DFT results

Crystal & Space group & Case & Method & Remark & Result & lab value \\
\hline
FeSi & P63/mmc & started as NiAs type & GGA-PBEsol & doubtful & total magnetic moment per atom 0.16 μB per atom & FeSi (phase not stated): saturation moment per atom 0.1 μB (5 K, disordered alloy, per Fe atom, magnetisation measurements) \\
Bi2Hg & P-3m1 & - & GGA-PBEsol & - & calculated E_g 0.00 eV & - \\
CoPdNi3 & Imm2 & +2.4% uniaxial strain along [001], other dimensions held & r²SCAN & - & density of states N(E) averaged over approximately E_F ± 0.2 eV 1.060 states/eV per atom; near-E_F spin polarization -73.66 %; maximum atom-resolved spin moment 2.043 μ_B & - \\
Ga5ZnRu4 & P4/mmm & - & GGA-PBEsol & doubtful & θ_D^el 389.1 K & - \\
WTi2C2 & P4/mbm & - & GGA-PBEsol & doubtful & ρ 9.748 g/cc; average distance from each atom to its closest neighbor 2.087 Å; lattice parameter a 5.723 Å; lattice parameter c 3.158 Å; average distance from the C site to its first coordination shell 1.763 Å & - \\
TiNbMo3Al3 & Pmm2 & +3% shear strain between [100] and [001] & v2-sregTM & - & density of states N(E) averaged over approximately E_F ± 0.2 eV 0.663 states/eV per atom & - \\
AgMn2GaTe4 & I-42m & - & MACE-MPA-0 (machine-learned potential) & not the ground state & mean atomic volume 32.2 Å³/atom & - \\
Ga6TeSe2S3 & P3m1 & uniaxial strain ∥ [1-100]: +1.5% & HSE06+D3 & - & calculated minimum direct band gap 0.760 eV; energy difference ΔE with respect to the unstrained lattice 1.784 meV/atom; longitudinal stress in uniaxial tension (+) or compression (−) 1.370 GPa & - \\
InMg2SrGe & I4mm & - & GGA-PBEsol & - & mean atomic volume 25.0 Å³/atom & - \\
fcc Ir & Fm-3m & +4.5% shear strain between [110] and [001] & PBEsol+SOC & - & density of states N(E) averaged over approximately E_F ± 0.2 eV 0.939 states/eV per atom; average band velocity magnitude at E_F 7.242 10⁵ m/s; energy difference ΔE with respect to the unstrained lattice 25.79 meV/atom; σ_shear 12.85 GPa & - \\
Ga2Zn3CdAg2S8 & P1 & at 8 GPa & GGA-PBEsol & - & calculated E_g 1.66 eV & - \\
Co5Ge & Cmmm & - & DFT-LDA & - & mean atomic volume 10.4 Å³/atom & - \\
Ga2CuAg2 & I4mm & - & HSE & - & calculated E_g 0.00 eV & - \\
Ru2Si & Fm-3m & - & GGA-PBEsol & - & bulk modulus B_0 239 GPa & - \\
Nb2MgC & R3m & - & r2SCAN+rVV10 & - & mean atomic volume 15.9 Å³/atom & - \\
cubic perovskite potassium metatantalate & - & (110) biaxial strain, ε = -0.5% & r2SCAN-L & - & mean atomic volume 12.7 Å³/atom & unstrained KTaO3 (Pm-3m): volume 12.69 Å³/atom (298 K, diffraction) \\
Zn2PbSrO2S2 & P3m1 & uniaxial strain ∥ [11-20]: +2.4% & HSE & - & calculated minimum direct band gap 3.318 eV; median energy of optical excitations 6.990 eV & - \\
WMo3Mg4N8 & Imm2 & (001) biaxial strain, ε = -3% & evGW0@r2SCAN & - & calculated minimum direct band gap 2.000 eV & - \\
Sr4GeSeI2 & P2/m & - & TASK & - & median energy of optical excitations 5.507 eV & - \\
Cu4Pt3 & R3m & (10-10) biaxial strain, ε = +3% & optPBE-vdW & - & density of states N(E) averaged over approximately E_F ± 0.2 eV 0.513 states/eV per atom & - \\
GaBAs2 & P-4m2 & - & r²SCAN & - & arithmetic mean of the Voigt and Reuss shear moduli 73.40 GPa; VRH-averaged elastic modulus E 176.3 GPa; C11 202.3 GPa; C12 26.70 GPa; C13 59.41 GPa & - \\
B2 rhodium aluminide & Pm-3m & (001) biaxial strain, ε = -1.5% & AM05 & - & mean atomic volume 12.9 Å³/atom & - \\
ZnAs2F12 & P-1 & at 3 GPa & r2SCAN+D3(BJ) & - & lattice parameter a 4.682 Å; b-axis length 5.122 Å; lattice parameter c 8.073 Å; ρ 4.486 g/cc; average distance from each atom to its closest neighbor 1.759 Å; min. F–1NN distance 1.689 Å & - \\
SnGe6S2Se5 & C2/m & - & GGA-PBEsol & - & calculated E_g 0.00 eV & - \\
Sn2SSe & P4/mmm & - & DFT-LDA & - & formation energy -0.42 eV/atom & - \\
Al2BiSbO8 & Immm & - & MACE-MPA-0 (machine-learned potential) & - & formation energy -2.04 eV/atom & - \\
Co5RuMo2 & Amm2 & - & MACE-MPA-0 (machine-learned potential) & - & mean atomic volume 12.0 Å³/atom & - \\
TlGaSSe & P63mc & +3.6% uniaxial strain along [11-20] & HSE06+D3 & - & lattice parameter a 3.828 Å; lattice parameter c 16.40 Å; ρ 6.009 g/cc; average distance from each atom to its closest neighbor 2.509 Å; min. Ga–1NN distance 2.381 Å; longest Ga bond length in the first coordination shell 2.621 Å & - \\
Mg2Ba2Sb2O & I4/mmm & - & HSE & - & calculated minimum direct band gap 0.643 eV & - \\
AuPd3Ta4 & Pm & - & HSE & - & density of states N(E) averaged over approximately E_F ± 0.2 eV 0.562 states/eV per atom & - \\
K2SI3Br3 & Fmm2 & (001) biaxial strain, ε = +0.8% & r²SCAN & - & calculated minimum direct band gap 1.161 eV & - \\
AlGa2B2As5 & R3m & 30% unlike-species pairs, R3m ordering & r²SCAN & - & directionally averaged hole effective mass (harmonic mean) 0.197 m₀; energy measured from that of the R3m ordering with an unlike-pair fraction of 40% 2.222 meV/atom & - \\